First-principles data

According to DFT (PBEsol), cubic CaAlCl6 [Fm-3m] has an electronic DOS in a window of about ±0.2 eV centered on the Fermi energy of 1.004 states/eV per atom. At the PET-OMAD-S (machine-learned potential) level, rhombohedral Ga5N3P2 [R3m] shows a formation enthalpy of -0.3 eV/atom. At the MACE-MPA-0 (machine-learned potential) level, tetragonal NaSrHfNbO6 [P4_2/mmc] shows a relative energy vs. F-43m ordering of 6.350 meV per atom. At the DFT (r2SCAN) level, InGaAl2N3P [Imm2] shows an atomic volume of 14 Å³/atom. According to SevenNet-l3i5 (machine-learned potential), rhombohedral Cr5Al2C3 [R-3m] has a formation enthalpy of -0.2 eV/atom. At the SevenNet-0 (machine-learned potential) level, WNbSi4C6 [P3m1] shows a bulk modulus B_0 of 208 GPa. According to DFT (r2SCAN), triclinic Co2NiIr2Al5 [P1] (Cm ordering) has an atomic volume of 12 Å³/atom. At the hybrid DFT (HSE06) level, tetragonal Na2Fe2OSe2 [I4/mmm] (+−+− spin arrangement) shows a maximum local spin moment of 3.567 μ_B. Measurements on Na2Fe2OSe2 (I4/mmm) find an ordered moment of 3 μB (powder, for Fe, 57Fe Mössbauer hyperfine field extrapolated to 0 K). According to hybrid DFT (HSE06), Ti6NiIn [Pm-3] (at 1.5 GPa) has a calculated band gap E_g of 0.0 eV. According to DFT (r2SCAN), orthorhombic HfGe2SiO8 [Immm] has a theoretical density of 6.787 g/cm3, an avg. NN distance r_NN of 1.848 Å, a unit-cell edge length a of 5.859 Å, a unit-cell edge length b of 6.222 Å, a c of 6.441 Å and a mean Ge-site bond distance (CN = 6) of 1.909 Å. According to BEEF-vdW, Sc9Al3O2 [P-3m1] (remark: doubtful: it includes the strain energy of another functional's geometry) has a formation enthalpy of -1.1 eV/atom. According to DFT (PBEsol), BaPr2Sc2O7 [I4/mmm] has a total magnetic moment per atom of 0.3 μ_B/atom. According to MACE-MPA-0 (machine-learned potential), tetragonal Sr4Bi2Se [I4/mmm] has a C44 of 1.77 GPa and a VRH Poisson's ratio of 0.348. According to DFT (LDA), CaInSeS [R3m] has an electronic DOS in a window of about ±0.2 eV centered on the Fermi energy of 0.672 states/eV per atom and a mean Fermi velocity ⟨v_F⟩ of 2.500 10⁵ m/s. At the revPBE0 level, orthorhombic Cs4Ag2PAs [Amm2] (-0.8% (100) biaxial strain) shows a calculated E_g^dir of 2.387 eV. At the DFT (PBEsol) level, tetragonal UPt5Al2 [I4/mmm] (remark: without LO-TO splitting) shows a highest optical phonon frequency at Γ of 339 cm⁻¹. At the r²SCANh level, monoclinic In2SeS [P2_1/m] shows a calculated band gap E_g of 1.5 eV. According to DFT (r2SCAN), tetragonal W2Ta3Ni [P4/mmm] has a unit-cell edge length a of 3.249 Å, a c of 9.092 Å, a theoretical density of 16.77 g/cm3, an avg. NN distance r_NN of 2.720 Å, a minimum first-shell distance around W of 2.639 Å and a d_max from W to its first coordination shell of 2.776 Å. At the hybrid DFT (HSE06) level, Mg2PbHg4Se7 [R3m] shows a theoretical density of 6.399 g/cm3, an avg. NN distance r_NN of 2.655 Å, a unit-cell edge length a of 4.346 Å, a c of 76.68 Å and a mean radius of the first coordination shell around the selenium site of 2.676 Å. At the hybrid DFT (HSE06) level, PtAu4Cu3 [Pmmm] shows an atomic volume of 15 Å³/atom. According to DFT (r2SCAN), rhombohedral Y5Sc3Bi6As2 [R-3m] has a formation enthalpy of -1.1 eV/atom. At the DFT (r2SCAN) level, hexagonal PtAu5 [P-62m] (uniaxial strain ε = -3% along [1-100]) shows an average transverse strain of 1.137 %. At the DFT (PBEsol) level, orthorhombic Hf3Nb3Pt2 [Pmm2] (uniaxial strain ε = -1.5% along [010]) shows an atomic volume of 18 Å³/atom. According to DFT (r2SCAN), orthorhombic Ag5PO4F2 [Amm2] (remark: doubtful) has a directionally averaged hole effective mass (harmonic mean) of 1.739 m_0. At the HSE06+D3(BJ) level, monoclinic Al2Ga2Se3Te3 [P2/m] shows an electronic DOS in a window of about ±0.2 eV centered on the Fermi energy of 0.138 states/eV per atom. According to hybrid DFT (HSE06), hexagonal YRh2Zn3 [P6/mmm] has a calculated band gap E_g of 0.0 eV. According to rVV10, monoclinic IrGeTe4 [P2/m] has a Debye characteristic temperature from elastic data of 207.2 K. At the MACE-MPA-0 (machine-learned potential) level, monoclinic La4Pt2Pd2As3P [C2] (-2% (001) biaxial strain) shows an atomic volume of 22 Å³/atom. At the DFT (PBEsol) level, Pb3Hg2S4Se [R3m] shows an atomic volume of 24 Å³/atom. According to r²SCAN+rVV10, rhombohedral ScSb3Se6 [R-3m] ((0001) biaxial strain, ε_∥ = +1%, ε_⊥ = 0) has a strain-induced change in total energy of 1.825 meV per atom and an average in-plane stress (tensile positive) of 1.150 GPa. At the DFT (r2SCAN) level, orthorhombic TeSeO4 [Ima2] (-1.5% (100) biaxial strain) shows an atomic volume of 15 Å³/atom. In experiments on unstrained TeSeO4 (P1), the volume is 15.14 Å³/atom (diffraction). At the PBE+U level, hexagonal CdZnCr3O8 [P6_3mc] shows a formation enthalpy of -1.9 eV/atom.